Band gap: theory against experiment

Lu2O2S (P-3m1). Calculations give 2.94 eV with DFT-PBEsol, 4.24 eV with HSE06+D3, 2.81 eV with DFT (LDA), 3.08 eV with DFT-PBE, 3.14 eV with PBE+D3(BJ), 3.01 eV with TM, 4.18 eV with DFT-HSE06 and 2.98 eV with AM05. Experiment gives 4.48 eV (optical gap, at an unstated temperature, by diffuse reflectance, on a powder).

Li2BaSnS4 (I-42m). Calculations give 2.93 eV with DFT-r2SCAN, 3.55 eV with TASK, 3.44 eV with mBJ, 2.89 eV with r2SCAN+rVV10, 2.39 eV with vdW-DF-cx, 3.58 eV with DFT-HSE06, 2.42 eV with DFT-PBE and 3.60 eV with r2SCANh. In the lab it is 3.07 eV (powder).

CuAu-type NaBi. Calculations give 0.00 eV with vdW-DF2, 0.00 eV with DFT (LDA), 0.00 eV with DFT-r2SCAN, 0.00 eV with optB88-vdW, 0.00 eV with DFT-HSE06, 0.00 eV with r2SCAN+SOC, 0.00 eV with DFT-PBEsol and 0.00 eV with DFT-PBE. In the lab it is 0 eV (L1_0, a metal, no gap).

C15 CaNi2 (Fd-3m). Calculations give 0.00 eV with optPBE-vdW, 0.00 eV with revPBE, 0.00 eV with DFT-PBEsol, 0.00 eV with LDA (VWN), 0.00 eV with DFT-PBE, 0.00 eV with OFR2, 0.00 eV with HSEsol and 0.00 eV with PBEsol+SOC. Experiment gives 0 eV (a metal, no gap).